We ran DFT (LDA) on a sheet of 1T-TiSe2 (P-3m1) (2 layers) and found that its density of states N(E) averaged over approximately EF ± 0.2 eV is 0.305 states/eV per atom. We ran PBEsol+D3(BJ) on the (110) surface of zinc-blende AlP (F-43m) (5.8 Å film) and found that its calculated bandgap is 0.3 eV. Experimentally, bulk AlP (F-43m) has a band gap of 2.45 eV (300 K, indirect absorption edge).